{"formula": "SnGe₂SiO₈", "sg": "C2/m", "case": "Ga dopant on a Sn site (Ga_Sn), 1 of 4 replaced", "xc": "SCAN", "theoretical largest gap near E_F [eV]": 2.774, "theoretical gap between the highest occupied and lowest unoccupied levels [eV]": 0.000}
{"formula": "KVH3", "sg": "Pm-3m", "case": "Cr substituting for V, 1 in 8", "xc": "DFT-PBEsol", "theoretical largest gap near E_F [eV]": 0.370, "theoretical gap between the highest occupied and lowest unoccupied levels [eV]": 0.000}
{"formula": "2H-SiC", "sg": "P6₃mc", "case": "neutral C-on-Si antisite (C_Si), supercell of 36 atoms", "xc": "HSE06@PBE", "theoretical largest gap near E_F [eV]": 3.182, "theoretical gap between the highest occupied and lowest unoccupied levels [eV]": 3.182, "lab value": "undoped SiC (2H, P63mc): band gap = 3.2 eV"}
{"formula": "Ca₂Ge", "sg": "Pnma", "case": "As dopant on a Ge site (As_Ge), dopant: As, 25%", "xc": "rSCAN", "theoretical largest gap near E_F [eV]": 0.812, "theoretical gap between the highest occupied and lowest unoccupied levels [eV]": 0.000}
{"formula": "Bi₂Sb₂Se₃Te₃", "case": "neutral Te vacancy (V_Te) (next to 3 Bi) in a sheet, supercell of 20 atoms", "xc": "HSE06@PBE", "theoretical largest gap near E_F [eV]": 0.552, "theoretical gap between the highest occupied and lowest unoccupied levels [eV]": 0.326}
{"formula": "Al₂Se₃", "sg": "R3", "case": "neutral Se vacancy (V_Se) (site 3 of 4), supercell of 40 atoms", "xc": "PBE0@PBE", "remark": "doubtful", "theoretical largest gap near E_F [eV]": 2.316, "lab value": "undoped Al2Se3 (wurtzite, P63mc): band gap = 3.1 eV (298 K)"}
{"formula": "Li₄ZrO₄", "sg": "Cmcm", "case": "N dopant on an O site (N_O) (site 1 of 2), dopant: N, 6.25%", "xc": "HSE06@PBE", "theoretical largest gap near E_F [eV]": 2.680, "theoretical gap between the highest occupied and lowest unoccupied levels [eV]": 2.555, "M_tot per cell [μ_B]": 1, "largest single-site spin moment (m_max) [μ_B]": 0.271}
{"formula": "TiSiN₂O", "sg": "P2₁", "case": "Sc dopant on a Ti site (Sc_Ti), dopant: Sc, 25%", "xc": "DFT-r2SCAN", "theoretical largest gap near E_F [eV]": 2.869, "theoretical gap between the highest occupied and lowest unoccupied levels [eV]": 0.000}
{"formula": "WMoS₃Se", "sg": "P3m1", "case": "P dopant on a Se site (P_Se), 1 of 4 replaced", "xc": "GFN1-xTB (tight binding)", "theoretical largest gap near E_F [eV]": 1.134, "theoretical gap between the highest occupied and lowest unoccupied levels [eV]": 0.000}
{"formula": "CsCl-type CsH", "case": "neutral Cs self-interstitial (Csᵢ), supercell of 32 atoms", "xc": "AM05", "remark": "doubtful: the moment doesn't fit the electron count, so bands are partly filled on this k-mesh", "theoretical largest gap near E_F [eV]": 2.470, "theoretical gap between the highest occupied and lowest unoccupied levels [eV]": 0.000, "lab value": "CsH (Fm-3m): band gap = 4.4 eV (at zero pressure)"}
{"formula": "KYS₂", "sg": "R3̄m", "case": "As dopant on a S site (As_S), dopant: As, 12.5%", "xc": "PW91", "theoretical largest gap near E_F [eV]": 1.491, "theoretical gap between the highest occupied and lowest unoccupied levels [eV]": 0.000, "lab value": "KYS2 (R-3m): band gap = 4.01 eV (doped, band edge in photoluminescence excitation)"}
{"formula": "CdMgSSe", "sg": "P3m1", "case": "In dopant on a Cd site (In_Cd), 1 of 9 replaced", "xc": "DFT-HSE06", "theoretical largest gap near E_F [eV]": 1.947, "theoretical gap between the highest occupied and lowest unoccupied levels [eV]": 0.000}